rhombohedral ordered AlP0.6As0.4 (R3m), Sn at the As position (Sn_As) (site 1 of 2), site fraction 1/8
functional: PBE+D3(BJ)
remark: doubtful: it includes the strain energy of another functional's geometry
substitutional energy: 2.4 eV

monoclinic BiScSb2Te6 (Pm)
functional: LDA
mean atomic volume: 31 Å³ per atom

Mn2NiAuSb2 (R3m), (11-20) surface, 6.4 Å film
functional: PBE
remark: doubtful: it includes the strain energy of another functional's geometry
E_surf: 1.0 J/m2

trigonal Cd2MgCl6 (P-31m), sheet, 1L
functional: GLLB-SC
calculated electronic band gap: 6.9 eV

cubic ordered Na0.75Li0.25I (P-43m), neutral vacancy on the Li sublattice (V_Li), 32-site supercell
functional: PBE+U
net μ_spin per cell: 0.996 Bohr magnetons
maximum local spin moment: 0.120 Bohr magnetons

β-GaSe
functional: HSE06+D3(BJ)
calculated electronic band gap: 1.7 eV
expt.: band gap = 2.0 eV

orthorhombic perovskite ScLaO3, (001) facet, film 5.7 angstroms in thickness
functional: PBE
electron affinity: 2.0 eV

rhombohedral Ti2CN (R-3m), neutral O at an interstitial site (O_i), 28-atom cell, μ_i = μ_i(pure element)
functional: PBE
remark: doubtful: it includes the strain energy of another functional's geometry
E_form: 3.2 eV

orthorhombic Sn2CuAu (Pnnm), (010) facet, film 14.6 angstroms in thickness
functional: optB88-vdW
work function: 4.5 eV

LaTeF (P4/nmm), (100) surface, 8.5 Å film
functional: HSE06
electron affinity: 3.0 eV

KCl, (001) facet, film 18.7 angstroms in thickness
functional: r2SCAN
electron affinity: 0.7 eV
expt.: KCl (Fm-3m): electron affinity = 0.6 eV (published photoelectric threshold minus luminescence-excitation gap)

tetragonal ordered Sn0.5Si0.5O2 (I4_1/amd), (110) facet, film 11.6 angstroms in thickness
functional: rigid-ion Morse (force field)
E_surf: 2.1 J/m2

ZrHfO3Te, neutral vacancy on the O sublattice (V_O) (site 3 of 3) in a sheet, 24-atom cell, μ_i = μ_i(pure element)
functional: WC
remark: doubtful: it includes the strain energy of another functional's geometry
E_form: 6.9 eV

rhombohedral GeSe (R3m), sheet, 1L
functional: rev-vdW-DF2
remark: doubtful
electron affinity: 4.0 eV
expt.: GeSe (Pnma): electron affinity = 4.27 eV (ionisation energy less the band gap)

Ti2HfCN2 (P-3m1), Mo substituting for Ti, 1 in 8
functional: PBE
remark: doubtful: it includes the strain energy of another functional's geometry
substitutional energy: 2.2 eV

hexagonal Ni2AsBi (P-6m2), Pb at the Bi position (Pb_Bi), site fraction 1/8
functional: PBEsol
cell parameter a: 3.796 Å
unit cell dimension c: 5.244 Å
⟨d_NN⟩ (dopant site, 6-fold coordination): 2.623 Å
change in average atomic volume: -0.288 %

Zr2Hf2SeS3Te4, sheet
functional: r2SCAN
electron affinity: 5.0 eV

rhombohedral HfSnO3 (R-3), sheet, 2-layer stack
functional: GLLB-SC
calculated electronic band gap: 4.2 eV

monoclinic GaIn5Te2Se4 (Cm), sheet, 2-layer stack
functional: LDA
CBM effective mass: 0.14 m0

tetragonal CoCuBaAs2 (I-4m2)
functional: PET-OMat-S (machine-learned potential)
mean atomic volume: 21 Å³ per atom

Li2O (Fm-3m), (111) surface, 10.5 Å film
functional: r2SCAN
electron affinity: 0.7 eV

TaWO4 (P-421m)
functional: WC
remark: doubtful: it includes the strain energy of another functional's geometry
formation energy per atom: -2.3 eV per atom

orthorhombic ordered GeS0.25Se0.75 (Pmc2_1)
functional: rev-vdW-DF2
CBM effective mass: 0.24 m0

4H(b)-TaSe2, sheet, 1L
functional: LDA
DOS near E_F (about ±0.2 eV): 0.615 states/eV per atom

Sn2SiGeO8 (Pm)
functional: RPBE
remark: doubtful: it includes the strain energy of another functional's geometry
formation energy per atom: -1.6 eV per atom

ZnSe, (110) facet, film 10.1 angstroms in thickness
functional: PBEsol
calculated electronic band gap: 1.8 eV
expt.: ZnSe (F-43m): band gap = 2.7 eV (p-type)

hexagonal Cr2WP3 (P-6m2), (11-20) facet, film 4.7 angstroms in thickness
functional: r2SCAN
remark: doubtful
work function: 4.9 eV

tetragonal TlNi2S2 (I4/mmm)
functional: PBEsol
cell parameter a: 3.714 Å
unit cell dimension c: 12.56 Å
expt.: a = 3.792 Å (X-ray diffraction)

tetragonal ordered Sn0.5Si0.5C (P-4m2)
functional: LAK
mixing energy relative to SnC and SiC in the F-43m structure: 139.4 meV/atom

orthorhombic SiO2 (C222_1), (110) facet, film 4.3 angstroms in thickness
functional: LDA
nearest-neighbor distance averaged over all atoms: 1.624 Å
slab thickness between the outermost nuclei: 2.215 Å
minimum distance between any two atoms: 1.606 Å

rucklidgeite (PbBi2Te4) (R-3m)
functional: r2SCAN+rVV10
cell parameter a: 4.442 Å
unit cell dimension c: 42.73 Å
ρ_calc: 7.747 g/cm^3
nearest-neighbor distance averaged over all atoms: 3.131 Å
mean interlayer spacing ⟨d⟩: 14.24 Å
expt.: a = 4.441 Å (trigonal), density = 7.92 g/cm³ (trigonal)

monoclinic AlPO4 (P2_1), (001) facet, film 9.0 angstroms in thickness
functional: PBE
ionization potential: 7.8 eV